* monoclinic MgV2O6 (magnesium vanadium oxide) (C2/m), +1.6% [100] uniaxial strain: DFT-PBEsol mean atomic volume 13.3 Å³/atom [experiment: unstrained MgV2O6 (C2/m): volume = 11.28 Å³/atom (diffraction)]
* hexagonal Zn2Bi intermetallic (P6/mmm): PET-OMat-S (machine-learned potential) mean atomic volume 22.5 Å³/atom
* Sn3Si3C2Ge4 (Pmm2), +2% biaxial strain in the (100) plane: DFT-r2SCAN mean atomic volume 20.6 Å³/atom
* cubic ZrCoP (zirconium cobalt phosphide) (F-43m): MACE-MPA-0 (machine-learned potential) mean atomic volume 15.4 Å³/atom
* monoclinic Ta2S5 (tantalum sulfide) (P2/m), under an applied pressure of 3 GPa: r2SCAN+rVV10 mean atomic volume 23.4 Å³/atom
* tetragonal BaSr2Sn3O9 (barium strontium tin oxide) (P4/mmm), -0.8% equibiaxial strain in (001): rigid-ion Morse (force field) mean atomic volume 13.5 Å³/atom
* FeNiB (Ima2), +2.4% uniaxial strain along [010]: PET-OMat-S (machine-learned potential) mean atomic volume 9.0 Å³/atom
* rhombohedral YTiAl2O6 (yttrium titanium aluminum oxide) (R3): DFT-PBEsol mean atomic volume 10.2 Å³/atom
* 27R-SiC (R3m), -0.8% [11-20] uniaxial strain: PET-MAD-S 1.6 (machine-learned potential) mean atomic volume 10.3 Å³/atom [experiment: unstrained SiC (27-layer polytype, R3m): volume = 10.34 Å³/atom (diffraction)]
* tetragonal PtAl2 intermetallic (I4/mmm), -1% equibiaxial strain in (001): PET-OMat-S (machine-learned potential) mean atomic volume 15.1 Å³/atom [experiment: unstrained PtAl2 (Fm-3m): volume = 17.20 Å³/atom (diffraction)]
* orthorhombic Ba2BiTaO6 (barium bismuth tantalum oxide) (Pmm2), +2% [001] uniaxial strain: PET-MAD-S 1.6 (machine-learned potential) mean atomic volume 17.7 Å³/atom
* trigonal Zn6Se5Te (P3m1): PET-OMat-S (machine-learned potential) mean atomic volume 24.6 Å³/atom
* In2B3P5 (Imm2): PBE+D3 mean atomic volume 16.3 Å³/atom
* tetragonal BaMgIrO4 (barium magnesium iridium oxide) (I4mm): DFT-PBEsol mean atomic volume 13.1 Å³/atom
* monoclinic YScIn2N4 (yttrium scandium indium nitride) (Pm): PET-OMAD-S (machine-learned potential) mean atomic volume 12.6 Å³/atom
* Ti2AlC MAX phase (P63/mmc), at 3 GPa: DFT-r2SCAN mean atomic volume 13.6 Å³/atom